Calculated properties

compound & space group & method & V/N [Å^3/atom] & experiment \\
\hline
NaV4O8 & Cm & r2SCAN+U & 11.0 & - \\
RhBiAs & No. 14 & r²SCAN & 21.0 & - \\
Sc3GaC & Pm-3m & r²SCAN & 17.8 & - \\
MgTaNb & No. 129 & r²SCAN & 19.5 & - \\
Rb$_{2}$HfF$_{6}$ & No. 225 & GGA-PBE & 20.9 & Rb2HfF6 (P-3m1): volume = 17.43 Å³/atom (diffraction) \\
TlAuI$_{2}$ & No. 12 & HSE & 48.0 & - \\
Tl3Mn2As2F13 & C2/m & r2SCAN+U & 16.0 & - \\
YHgSn2 & P4/mmm & r²SCAN & 24.8 & - \\